Simulation summary

TaWN (P4/nmm) | MS2 (remark: doubtful: it includes the strain energy of another functional's geometry) | energy of formation: -0.75 eV/atom
NbAgIrCu (Pmmm) | mBEEF (remark: doubtful: it includes the strain energy of another functional's geometry) | energy of formation: 0.10 eV/atom
LaFeGe (P4/nmm) | r²SCAN | energy of formation: -0.34 eV/atom
LiMgYAg (F-43m), superlattice with a 1 + 1 repeat | r²SCAN | energy of formation: -0.05 eV/atom
Ca4Pt4ZnCd (Pmmm), superlattice with a 1 + 1 repeat | HSE | energy of formation: -0.90 eV/atom
eta-AuSn4 (Ccce) | r²SCAN | energy of formation: 0.03 eV/atom; vs experiment: AuSn4 (η, Aea2): formation enthalpy -38.7 kJ/mol (273 K)
BaSrMg6Ag4 (Pmmm), superlattice with a 1 + 1 repeat | HSE (remark: doubtful: it includes the strain energy of another functional's geometry) | energy of formation: -0.19 eV/atom
Cr3Co (Pm-3n) | MS0 | energy of formation: 0.25 eV/atom
ScGaNb2O8 (P-1), superlattice with a 2 + 2 repeat | MACE-MPA-0 (machine-learned potential) | energy of formation: -2.80 eV/atom
Cu2TlInSe4 (I-4), 1 + 1 superlattice | DFT-LDA (remark: doubtful: it includes the strain energy of another functional's geometry) | energy of formation: -0.29 eV/atom
BaSrIr2 (Pmc21) | DFT-LDA (remark: doubtful: it includes the strain energy of another functional's geometry) | energy of formation: -0.09 eV/atom
SrPt2SnSi (P4/nmm) | GGA-PBEsol | energy of formation: -0.88 eV/atom
Pt6SnPb (R-3m), superlattice with a 2 + 2 repeat | PET-OMat-S (machine-learned potential) | energy of formation: -0.23 eV/atom
WNiRh (Amm2), 1 + 1 superlattice | GGA-PBEsol | energy of formation: -0.16 eV/atom
BaCaMg4Sb4 (Cmme), 2 + 2 superlattice | GGA-PBEsol | energy of formation: -0.65 eV/atom
TiNb4In (Amm2) | r²SCAN (remark: doubtful: it includes the strain energy of another functional's geometry) | energy of formation: 0.01 eV/atom
InBiSe2 (R-3m) | GGA-PBEsol | energy of formation: -0.38 eV/atom
Mo4AlRuN2 (P-6m2), superlattice with a 1 + 1 repeat | AM05 (remark: doubtful: it includes the strain energy of another functional's geometry) | energy of formation: -0.36 eV/atom
NbWGa (I4mm) | PET-OMat-S (machine-learned potential) | energy of formation: -0.04 eV/atom
NbB2 (R-3m) | GGA-PBEsol | energy of formation: -0.69 eV/atom; vs experiment: NbB2 (P6/mmm): formation enthalpy -180 kJ/mol (give or take 0.016, one of five measurements, from −0.60 to −0.85 eV, at 298 K)
BaMg2Pt (Cmcm) | HSE (remark: doubtful: it includes the strain energy of another functional's geometry) | energy of formation: -0.63 eV/atom
CrW3 (Immm) | rSCAN (remark: doubtful: it includes the strain energy of another functional's geometry) | energy of formation: 0.13 eV/atom
chalcopyrite AgGaS2 (I-42d) | SCAN (remark: doubtful: it includes the strain energy of another functional's geometry) | energy of formation: -0.60 eV/atom; vs experiment: formation enthalpy -302.8 kJ/mol (298 K, EMF)
Rb2Pt3S4 (Fmmm) | GGA-PBEsol | energy of formation: -0.74 eV/atom
Mo4Co2CuNi (Pmm2), superlattice with a 1 + 1 repeat | HSE (remark: doubtful: it includes the strain energy of another functional's geometry) | energy of formation: 0.37 eV/atom
K2Au4AsP (I-4), superlattice with a 1 + 1 repeat | PET-OMat-S (machine-learned potential) | energy of formation: -0.38 eV/atom
CdBr2, nanosheet | r2SCAN+D3(BJ) | energy of formation: -1.17 eV/atom
ZnCoPd6 (P-3m1), superlattice with a 2 + 2 repeat | r²SCAN (remark: doubtful: it includes the strain energy of another functional's geometry) | energy of formation: -0.14 eV/atom
D019 Ti3Sn (P63/mmc) | GGA-PBEsol | energy of formation: -0.36 eV/atom
V2Rh (C2/m) | GGA-PBEsol | energy of formation: -0.26 eV/atom
CsHTe (P2_1/m) | GGA-PBEsol | energy of formation: -0.53 eV/atom
MgMnSe2 (P4/nmm), superlattice with a 4 + 4 repeat | PET-OMat-S (machine-learned potential) (remark: not the ground state) | energy of formation: -0.80 eV/atom